First-principles data

monoclinic Sn$_{6}$Ge$_{7}$Si$_{3}$ [Pm], neutral V$_{\mathrm{Sn}}$ defect (site 2 of 6), 32-atom cell, chemical potentials of the pure elements; r²SCAN (remark: doubtful); formation energy E$_{f}$ 2.0 eV
fluorite-type magnesium difluoride [Fm-3m]; r²SCAN; volume 10 Å³ per atom [observed: MgF2 (P42/mnm): volume 10.87 Å³/atom (diffraction)]
orthorhombic CoNi$_{4}$Al$_{3}$ [Cmmm]; PBEsol; average distance d$_{avg}$ from Ni to the 8 nearest atoms 2.487 Å
Ge3Se4 [C2/m], (010) surface, 5.6 Å film; HSE06; theoretical electronic band gap 0.5 eV
cubic Sr$_{8}$Rh$_{5}$ [Pm-3m]; r²SCAN; lattice parameter a 7.260 Å
monoclinic Ba$_{2}$UCu$_{2}$Se$_{5}$ [C2/m], P$_{\mathrm{Se}}$ defect (site 3 of 3), 1-in-15 replacement; PBEsol (remark: doubtful: the moment doesn't fit the electron count, so bands are partly filled on this k-mesh); total magnetic moment per cell 5.128 Bohr magnetons; highest spin moment of any atom 1.731 Bohr magnetons
monoclinic TaNb$_{4}$Si$_{3}$ [C2/c], neutral V$_{\mathrm{Nb}}$ defect, 32-atom host supercell; PBEsol; electronic density of states near the Fermi level (within about 0.4 eV) 0.590 states/eV per atom
YScAlIn3Te6 [C2]; PET-OMAD-S (machine-learned potential); Voigt–Reuss–Hill shear modulus 20.11 GPa; aggregate Young's modulus Y (VRH) 50.49 GPa; maximum zone-centre vibrational frequency of the computational cell 222.4 cm^-1; energy relative to the composition-weighted average of YSc$_{2}$In$_{3}$Te$_{6}$ and YAl$_{2}$In$_{3}$Te$_{6}$ in their C2/m forms 9.023 meV/atom; Poisson's ratio from the Hill-averaged bulk and shear moduli 0.255; longitudinal wave speed c$_{L}$ in a polycrystal 3.207 km/s